rock-salt NaBr [Fm-3m] was studied in GGA-PBEsol, where its lattice constant a equals 5.921 Å, its density equals 3.292 g/cm³, its mean distance to the nearest neighbour equals 2.961 Å and its mean distance from Na to its 6 nearest neighbours equals 2.961 Å. Experiment gives NaBr (Fm-3m) a = 5.94 Å (NaCl structure, x-ray diffraction) and a density of 3.205 g/cm³.

2H-MoSSe [P6_3mc] was studied in rev-vdW-DF2, where its lattice constant a equals 3.234 Å, its lattice constant c equals 12.64 Å, its density equals 6.004 g/cm³, its mean distance to the nearest neighbour equals 2.455 Å, its shortest distance from Se to its first shell of neighbours equals 2.535 Å and its longest distance from Se to its first shell of neighbours equals 2.535 Å.

CaC2-I [I4/mmm] (+1.5% strain applied along the [110] axis) was studied in r²SCAN, where its lattice constant a equals 3.897 Å, its lattice constant c equals 6.400 Å, its density equals 2.191 g/cm³, its mean distance to the nearest neighbour equals 1.694 Å, its shortest distance from Ca to its first shell of neighbours equals 2.573 Å and its longest distance from Ca to its first shell of neighbours equals 2.849 Å. As measured, unstrained CaC2 (C11, CaC2 type, I4/mmm) has a = 3.87, c = 6.37 Å (form stable below 480 C). As measured, unstrained CaC2 (tetragonal, I4/mmm) has a density of 2.2 g/cm³.

tetragonal PtNa2H4 [I4/mmm] (+1% (001) biaxial strain) was studied in GGA-PBEsol, where its lattice constant a equals 5.244 Å, its lattice constant c equals 6.608 Å, its density equals 4.480 g/cm³, its mean distance to the nearest neighbour equals 1.890 Å, its shortest distance from Na to its first shell of neighbours equals 2.492 Å and its longest distance from Na to its first shell of neighbours equals 2.492 Å. In the lab, unstrained PtNa2H4 (I4/mmm) shows a = 5.274, c = 6.788 Å (powder diffraction).

Within r²SCAN, rhombohedral ZnK4As2 [R-3m] is found to have a lattice constant a of 5.735 Å, a lattice constant c of 26.86 Å, a density of 2.420 g/cm³, a mean distance to the nearest neighbour of 2.910 Å, a shortest distance from K to its first shell of neighbours of 3.312 Å and a longest distance from K to its first shell of neighbours of 4.000 Å. In experiments on it, a = 5.753, c = 26.866 Å (293 K, diffraction).

Within GGA-PBEsol, α-BeSO4 is found to have a lattice constant a of 4.528 Å, a lattice constant c of 6.931 Å, a density of 2.456 g/cm³, a mean distance to the nearest neighbour of 1.505 Å, a shortest distance from Be to its first shell of neighbours of 1.623 Å and a longest distance from Be to its first shell of neighbours of 1.623 Å. As measured, it has a = 4.49, c = 6.9 Å (diffraction) and a density of 2.5 g/cm³ (tetragonal, 298 K).

β-Sn [I4_1/amd] (at 3 GPa) was studied in GGA-PBEsol, where its lattice constant a equals 5.736 Å, its lattice constant c equals 3.114 Å, its density equals 7.694 g/cm³, its mean distance to the nearest neighbour equals 2.972 Å, its shortest distance from Sn to its first shell of neighbours equals 2.972 Å and its longest distance from Sn to its first shell of neighbours equals 3.114 Å. In experiments on Sn (A5, I41/amd) at ambient pressure, the density is 7.3 g/cm³ (298 K). In experiments on Sn (white tin, tetragonal, I41/amd) at ambient pressure, a = 5.832, c = 3.181 Å.

Within GGA-PBEsol, TaNbC2 [P4/mmm] is found to have a lattice constant a of 3.143 Å, a lattice constant c of 4.444 Å, a density of 11.27 g/cm³ and a mean distance to the nearest neighbour of 2.222 Å.

tetragonal Li2CN2 [I4/mmm] (+1.5% (001) biaxial strain) was studied in GGA-PBEsol, where its lattice constant a equals 3.713 Å, its lattice constant c equals 8.610 Å, its density equals 1.508 g/cm³, its mean distance to the nearest neighbour equals 1.570 Å, its shortest distance from N to its first shell of neighbours equals 1.236 Å and its longest distance from N to its first shell of neighbours equals 1.236 Å. As measured, unstrained Li2CN2 (tetragonal, I4/mmm) has a = 3.69, c = 8.67 Å and a density of 1.51 g/cm³.

Within GGA-PBEsol, zinc-blende BP [F-43m] (+1.5% strain applied along the [111] axis) is found to have a lattice constant a of 4.537 Å, a density of 2.973 g/cm³, a mean distance to the nearest neighbour of 1.960 Å, a shortest distance from P to its first shell of neighbours of 1.960 Å, a longest distance from P to its first shell of neighbours of 1.978 Å and a mean transverse strain of -0.132 %. In experiments on unstrained BP (cubic, F-43m), a = 4.54 Å. In experiments on unstrained BP (sphalerite, F-43m), the density is 2.9 g/cm³ (low-temperature form).

tetragonal Ge2Si [I4_1/amd] (+2% (001) biaxial strain) was studied in GGA-PBEsol, where its lattice constant a equals 4.041 Å, its lattice constant c equals 16.49 Å, its density equals 4.275 g/cm³, its mean distance to the nearest neighbour equals 2.430 Å, its shortest distance from Ge to its first shell of neighbours equals 2.430 Å and its longest distance from Ge to its first shell of neighbours equals 2.471 Å.

Within GGA-PBEsol, tetragonal Al3GaN4 [I-42m] is found to have a lattice constant a of 4.407 Å, a lattice constant c of 8.811 Å, a density of 4.012 g/cm³, a mean distance to the nearest neighbour of 1.900 Å, a shortest distance from N to its first shell of neighbours of 1.891 Å and a longest distance from N to its first shell of neighbours of 1.953 Å.